{"formula": "Cu", "xc": "r2SCAN+rVV10", "volume per atom [Å3/atom]": 11.3, "expt.": "volume 11.50 Å³/atom (diffraction)"}